Simulation summary

With PET-OMATPES (a learned potential that was trained on r2SCAN), at its own relaxed structure and not DFT's, we obtain for NaCl-type RbBr a V/N of 41.5 A^3/atom. In the lab, it shows a volume of 40.65 Å³/atom (diffraction).
Calculations on PdI2O6 (space group Pbca, no. 61) with vdW-DF2 yield a V/N of 16.4 A^3/atom. In the lab, it shows a volume of 14.76 Å³/atom (293 K, diffraction).
With LDA, we obtain for Au3Ho (space group Pmmn, no. 59) a V/N of 18.3 A^3/atom. Measurements on Au3Ho (Pmmn) find a volume of 19.13 Å³/atom (diffraction).
Calculations on Hg2SO4 (space group P2/c, no. 13) with PBE yield a V/N of 18.5 A^3/atom. When Hg2SO4 (P2/c) is measured, the volume is 16.61 Å³/atom (diffraction).
Calculations on Ga3Nd3Ge2O10S3 (space group P-62c, no. 190) with r2SCAN+D4 yield a V/N of 15.2 A^3/atom.
With LAK, we obtain for HgF (space group I4/mmm, no. 139) a V/N of 19.3 A^3/atom. In experiments on it, the volume is 18.25 Å³/atom (diffraction).
With revPBE+D3, we obtain for Laves phase Bi2Rb a V/N of 35.9 A^3/atom.
Calculations on hexagonal YSi2 with PBE yield a V/N of 19.2 A^3/atom. When YSi2 (P6/mmm) is measured, the volume is 17.53 Å³/atom (diffraction).
With LDA, we obtain for BaV2O6·H2O (space group P212121) a V/N of 12.6 A^3/atom.
Calculations on B4C (space group Cm, no. 8) with PBEsol yield a V/N of 7.2 A^3/atom.
Calculations on Ga5Dy3O12 garnet with r2SCANh yield a V/N of 11.4 A^3/atom. Measurements on Ga5Dy3O12 (Ia-3d) find a volume of 11.65 Å³/atom (300 K, diffraction).
With HSE06+D3, we obtain for TiCaSiO5 (space group C2/c, no. 15) a V/N of 11.2 A^3/atom. In the lab, it shows a volume of 11.43 Å³/atom (diffraction).
With rVV10, we obtain for CsCl-type GaRu a V/N of 14.2 A^3/atom. Experimentally, it has a volume of 13.64 Å³/atom (diffraction).
With PBE0, we obtain for beta-SrCN2 (space group R-3m) a V/N of 17.2 A^3/atom. Experimentally, SrCN2 (R-3m) has a volume of 17.12 Å³/atom (293 K, diffraction).
With r2SCAN, we obtain for CeNaP2Se6 (space group P21/c, no. 14) a V/N of 26.0 A^3/atom. Experiment gives it a volume of 25.52 Å³/atom (293 K, diffraction).
Calculations on hexagonal close-packed Ti with PBE0 yield a V/N of 17.2 A^3/atom. Experimentally, Ti (P63/mmc) has a volume of 17.66 Å³/atom (diffraction).
Calculations on Ca2Ge (space group Pnma, no. 62) with AM05 yield a V/N of 27.1 A^3/atom. Experimentally, Ca2Ge (P63mc) has a volume of 31.39 Å³/atom (diffraction).
With PBE0, we obtain for demicheleite-(I) (BiSI) (space group Pnma) (remark: it relaxed far from the starting structure) a V/N of 33.5 A^3/atom. As measured, it has a volume of 29.62 Å³/atom (diffraction).
Calculations on honeycomb IrNa2O3 with r2SCAN0 yield a V/N of 10.9 A^3/atom.
With BLYP, we obtain for full-Heusler GaVCo2 a V/N of 12.4 A^3/atom. Experimentally, it has a volume of 12.08 Å³/atom (diffraction).
With PBE+D3, we obtain for LaB6 (space group Pm-3m, no. 221) a V/N of 10.0 A^3/atom. Measurements on LaB6 (Pm-3m) find a volume of 10.26 Å³/atom (diffraction).
Calculations on Zn2CaN2 (space group P-3m1, no. 164) with MS2 yield a V/N of 12.2 A^3/atom.
Calculations on CaZnOS (space group P63mc) with LAK yield a V/N of 17.7 A^3/atom.
Calculations on ceria (CeO2) (space group Fm-3m, no. 225) with B3LYP yield a V/N of 13.6 A^3/atom. Experimentally, it has a volume of 13.20 Å³/atom (diffraction).